| Compound | Space group | Case | observed | Functional | Result |
|---|---|---|---|---|---|
| Hf3TiRh2 | P4mm | -1.5% biaxial strain in the (001) plane | - | LDA | electronic density of states near the Fermi level (within about 0.2 eV) 0.666 states/eV per atom |
| Mn2N | P63/mmc | - | - | LAK | electronic density of states near the Fermi level (within about 0.2 eV) 0.887 states/eV per atom |
| Hg<sub>3</sub>Sb<sub>2</sub>I<sub>2</sub> | P-1 | - | - | r2SCAN+D3(BJ) | electronic density of states near the Fermi level (within about 0.2 eV) 0.062 states/eV per atom |
| CdZrZn<sub>2</sub> | P4/mmm | - | - | SOGGA | electronic density of states near the Fermi level (within about 0.2 eV) 0.447 states/eV per atom; mean Fermi speed 6.211 10⁵ m/s |
| ScIr<sub>3</sub>B<sub>2</sub> | P6/mmm | - | - | r2SCAN+SOC | electronic density of states near the Fermi level (within about 0.2 eV) 0.278 states/eV per atom |
| L21 MnPd<sub>2</sub>In | - | +1.5% biaxial strain in the (001) plane, other dimensions held | unstrained MnPd2In (Fm-3m): ordered moment 4.3 μB (powder, for Mn, neutron diffraction) | HSE06 | electronic density of states near the Fermi level (within about 0.2 eV) 0.343 states/eV per atom; spin polarisation in the vicinity of the Fermi level -12.22 %; highest spin magnetic moment among all atomic sites 4.564 Bohr magnetons; strain energy 5.397 meV atom⁻¹; avg. in-plane stress (+ = tension) 3.490 GPa |
| CaAgPtGe<sub>2</sub> | I-4m2 | - | - | optB86b-vdW | electronic density of states near the Fermi level (within about 0.2 eV) 0.450 states/eV per atom |
| SrHg<sub>2</sub>Ga<sub>2</sub> | I4/mmm | - | - | PBEsol+D3(BJ) | electronic density of states near the Fermi level (within about 0.2 eV) 0.380 states/eV per atom |
| BaPd<sub>2</sub>Al | P6<sub>3</sub>/mmc | - | - | SCAN | electronic density of states near the Fermi level (within about 0.2 eV) 0.427 states/eV per atom |
| VCu<sub>7</sub> | Fm-3m | - | - | HISS | electronic density of states near the Fermi level (within about 0.2 eV) 0.265 states/eV per atom; spin polarisation in the vicinity of the Fermi level -18.40 %; highest spin magnetic moment among all atomic sites 2.485 Bohr magnetons |
| CaAuSi | P-6m2 | on the lattice of SrAuSi | - | HSEsol | electronic density of states near the Fermi level (within about 0.2 eV) 0.372 states/eV per atom; mean Fermi speed 8.132 10⁵ m/s |
| RhCu | P4mm | - | - | LDA | electronic density of states near the Fermi level (within about 0.2 eV) 1.212 states/eV per atom |